With PET-OMat-S (machine-learned potential), we obtain for alpha-cristobalite GeO2 (P41212) a lowest optical phonon at the zone centre (negative if imaginary) of 57.02 cm⁻¹.
Calculations on tetragonal Cr1 Pd3 (I4/mmm) ((001) biaxial strain, ε = -0.8%) with r2SCAN (remark: doubtful) yield a volume of 14.8 Å³ per atom.
With PBEsol, we obtain for trigonal ordered Hf1.5Ti0.5CSe (P-3m1) a formation energy of -1.24 eV per atom.
Calculations on triclinic Al2 As5 B1 Ga2 (P1) (53% unlike-species pairs, P1 ordering) with HSE06 yield an energy relative to the Cm order with 58% unlike pairs of 0.063 meV/atom.
Calculations on InAl4P4Sb (R3m) (+1% biaxial strain in the (0001) plane) with PET-OMAD-S (machine-learned potential) yield an energy relative to the unstrained cell of 2.092 meV/atom and a mean in-plane stress, positive in tension of 1.415 GPa.
Calculations on rhombohedral Ga2 Ge1 Mg1 O6 (R3) (lattice parameters set to MgGa2SnO6 values) with BLYP yield a calculated band gap of 2.29 eV.
With r2SCAN+D3(BJ), we obtain for trigonal Hf2 S1 Se5 Sn1 (P3m1) a lattice constant a of 3.748 Å, a lattice constant c of 18.52 Å, a density of 6.652 g/cm³ and a mean distance to the nearest neighbour of 2.649 Å.
With TASK, we obtain for monoclinic In1 La1 Mg1 Zn2 (C2) a density of states within about 0.4 eV of the Fermi level of 0.424 states/eV per atom.
Calculations on triclinic Cu2 In2 Mg1 S5 (P1) with PET-OMAD-S (machine-learned potential) yield a formation energy of -0.66 eV per atom.
Measurements on Mn3 O6 W1 (R-3) find a volume of 11.96 Å³/atom (diffraction). With r2SCAN, we obtain for rhombohedral Mn3 O6 W1 (R-3) (remark: not the ground state) a volume of 11.9 Å³ per atom.
With MS2, we obtain for orthorhombic Ag1 Nb4 (Fmmm) a density of states within about 0.2 eV of the Fermi level of 0.884 states/eV per atom.
Calculations on monoclinic Ca2 In3 O8 Sc1 (Cm) with r2SCANh yield a calculated smallest direct gap of 3.966 eV.
Calculations on monoclinic Br1 Cl3 Cs2 I2 Sn1 (Cm) with LDA yield a calculated band gap of 1.07 eV.
With PBEsol, we obtain for Ruddlesden-Popper Ba2ZrO4 (I4/mmm) (+4.5% shear strain between [001] and [100]) (remark: doubtful) a mean electron effective mass of 0.53 electron masses.
Calculations on orthorhombic Fe3 In2 Si4 (Cmcm) with PBEsol yield a calculated band gap of 0.00 eV.
With HSE06, we obtain for orthorhombic As1 B8 P6 Sb1 (Amm2) (uniaxially strained by -1.2% along [001]) a lattice constant a of 6.574 Å, a lattice constant b of 6.574 Å, a lattice constant c of 9.152 Å, a density of 3.938 g/cm³, a mean distance to the nearest neighbour of 1.968 Å and a shortest distance from Sb to its first shell of neighbours of 2.176 Å.
With r2SCAN, we obtain for trigonal Ba1 O6 Rh1 Sc1 (P-31c) (under biaxial strain of -3% in the (0001) plane, other dimensions fixed) a net magnetic moment of 0.22 μB per atom.
With PET-OMat-S (machine-learned potential), we obtain for monoclinic La2 Na1 O6 Ta1 (P21/c) a volume of 14.3 Å³ per atom.
With r2SCAN, we obtain for orthorhombic Hf1 Ni2 Ru4 Zn1 (Amm2) (under biaxial strain of -2.25% in the (001) plane, other dimensions fixed) a mean distance to the nearest neighbour of 2.529 Å, a shortest distance from Hf to its first shell of neighbours of 2.579 Å and a longest distance from Hf to its first shell of neighbours of 2.708 Å.
With PBEsol, we obtain for tetragonal Ag1 Al3 Co1 Cu1 (I4/mmm) a volume of 13.3 Å³ per atom.
In experiments on unstrained Nb3Si (Pm-3m), the volume is 18.79 Å³/atom (diffraction). Calculations on Cr3Si-type Nb3Si ((111) biaxial strain, ε = -1.2%) with PBEsol yield a volume of 15.9 Å³ per atom.
With PBEsol, we obtain for tetragonal Bi2 Ni1 Sc1 (P4/nmm) (under 1.5 GPa pressure) a density of states within about 0.2 eV of the Fermi level of 0.625 states/eV per atom.
With mBEEF, we obtain for orthorhombic Au1 C1 Cr1 Sc2 (Cmmm) (spin-parallel state) a net magnetic moment of 0.49 μB per atom.
Experiment gives K1 Se6 U2 (Immm) a = 4.059, b = 5.558, c = 21.683 Å (153 K, diffraction, on the paper's own axes). With PBEsol, we obtain for orthorhombic K1 Se6 U2 (Immm) a lattice constant a of 3.932 Å, a lattice constant b of 5.485 Å, a lattice constant c of 21.51 Å, a density of 7.082 g/cm³ and a mean distance to the nearest neighbour of 2.841 Å.